Computed values

According to MACE-MPA-0 (machine-learned potential), Hf2TaWCr8 (P-4m2) has an elastic constant C44 of 76.55 GPa, a Poisson's ratio (Hill) of 0.343, a longitudinal sound velocity vl (polycrystalline) of 5.113 km s⁻¹, a polycrystalline transverse sound velocity of 2.500 km s⁻¹ and a θD from elastic constants of 344.2 K.

According to MS-PBEl, Ta3Nb2CrC6 (P3m1) (under uniaxial strain of -4.5% in the [1-100] direction) has a net magnetic moment μ of 0.17 μB per atom.

According to N12, HfZrAg (I4mm) has a heat of formation of -0.08 eV/atom.

At the r2SCAN level, ScSeF (P6_3mc) shows a hole effective mass (harmonic mean over directions) of 1.067 m_e, a Hill shear modulus of 38.64 GPa, an isotropic Young's modulus in the Voigt–Reuss–Hill (VRH) scheme of 100.6 GPa, an elastic constant C11 of 139.1 GPa and an elastic constant C12 of 60.38 GPa.

According to HSE12s, Fe2Pt3Pd7 (C2/m) has a volume per atom of 14.7 Å³ per atom.

According to DD-r2SCANH, Rb2MoOCl5 (I4mm) (+2% biaxial strain parallel to (110), zero out-of-plane strain) has a maximum site-projected spin moment of 0.946 Bohr magnetons.

At the HSE12 level, tin niobate (C2/c) shows a calculated Eg (direct) of 2.908 eV.

According to HSE06, Ag2CdSnTeS2Se (Cm) (under uniaxial strain of +1.2% in the [010] direction) has a maximum distance from S to its first-shell neighbors of 2.619 Å and an average Poisson strain of -0.392 %.

According to MEAM (force field), Mn2FeCo4Ni5 (Pmm2) has an incompressibility of 188 GPa.

At the M06-HF level, stannite Cu2ZnSiTe4 (+1.6% (001) biaxial strain) shows a calculated VBM–CBM gap of 5.71 eV. Experiment gives unstrained Cu2ZnSiTe4 (tetragonal, I-42m) a band gap of 1.47 eV.

At the LDA level, fcc Ir (Fm-3m) (+1.5% biaxial strain in the (110) plane) shows a calculated VBM–CBM gap of 0.00 eV. Experimentally, unstrained Ir (Fm-3m) has a band gap of 0 eV (a metal, no gap).

According to HSE06, K2CdSiTe4 (I-42m) has a calculated Eg (direct) of 1.932 eV.

At the r2SCAN+SOC level, Sb (Im-3m) (at 4 GPa) shows a DOS within ~0.2 eV of EF of 0.560 states/eV per atom and an average vF of 15.22 10⁵ m/s.

According to OFR2, 15R-SiC (R3m) (-1.6% uniaxial strain along [1-100]) has a calculated Eg (direct) of 3.280 eV. Experiment gives unstrained SiC (3C, F-43m) a smallest direct gap of 6.0 eV (298 K).

According to PBEsol, Ti2CoSb (P2_1/m) (constrained to the Zr2CoSb lattice) has a θD from elastic constants of 297.3 K.

According to r2SCAN, HgSn3TeSe3 (Amm2) has a DOS within ~0.2 eV of EF of 0.257 states/eV per atom.

At the r2SCAN level, titanium orthosilicate (F-43m) (remark: without LO-TO splitting) shows an ω_max(Γ) of 1094 1/cm.

According to MACE-MPA-0 (machine-learned potential), Pd6CoNi2Sn3 (C2/m) has an incompressibility of 142 GPa.

According to HSE06+BSE, SrHOBr (P63mc) has an index of refraction at 589 nm (excitons included) of 1.863.

According to r2SCAN, Ga2Al4P5As (Cm) has a hole effective mass (harmonic mean over directions) of 0.333 m_e.

At the PET-MAD-S 1.6 (machine-learned potential) level, Tl2MgBr2Cl2 (I4/mmm) shows a Hill shear modulus of 9.27 GPa, an isotropic Young's modulus in the Voigt–Reuss–Hill (VRH) scheme of 24.77 GPa, an elastic constant C11 of 46.68 GPa, an elastic constant C12 of 17.25 GPa, an elastic constant C13 of 14.28 GPa and an elastic constant C33 of 43.13 GPa.

At the PBEsol+D3 level, SiAs2O7 (P63/m) shows a calculated Eg (direct) of 3.281 eV.

According to SG4, Cu2Zn3Ga3 (R32) has a volume per atom of 14.2 Å³ per atom.

At the PBEsol level, Pd3Si4 (C2/m) (+2% (100) biaxial strain) (remark: doubtful: the average over energy may be far from the value at the Fermi level itself, and can even change the other way) shows a DOS within ~0.2 eV of EF of 0.340 states/eV per atom.

At the HSE06 level, NiAs-type niobium(II) sulfide shows a DOS within ~0.2 eV of EF of 0.531 states/eV per atom and an average vF of 6.711 10⁵ m/s.

According to HSE06, indium(II) sulfide (I4/mmm) (pressure: 0.5 GPa) has an a-axis length of 3.971 Å, a c-axis lattice parameter of 11.19 Å, a theoretical density of 5.528 g/cc, a mean nearest-neighbour distance of 2.504 Å, a shortest center-to-vertex distance in the S coordination polyhedron of 2.504 Å and a maximum distance from S to its first-shell neighbors of 2.825 Å. When InS (Pnnm) at ambient pressure is measured, the density is 5.18 g/cm³.

According to TM, BeZnHgSe3 (Cm) has a calculated VBM–CBM gap of 1.06 eV.

According to PBEsol, Mn4GeTe5 (R-3m) (remark: not the ground state) has a volume per atom of 22.9 Å³ per atom.

According to PET-MAD-S 1.6 (machine-learned potential), PtBiSe (Pmn21) (+1.5% shear strain between [001] and [100]) has an elastic strain energy of 0.415 meV/atom and a shear stress τ of 0.378 GPa.

According to evGW0@PBEsol, ZrPt2Se6 (C2/m) has a calculated Eg (direct) of 1.215 eV.

According to SevenNet-l3i5 (machine-learned potential), In2Si2S5O (Cm) has a volume per atom of 21.0 Å³ per atom.

At the MACE-MPA-0 (machine-learned potential) level, Zr2TiPd2Si3 (Cmc21) shows an incompressibility of 146 GPa.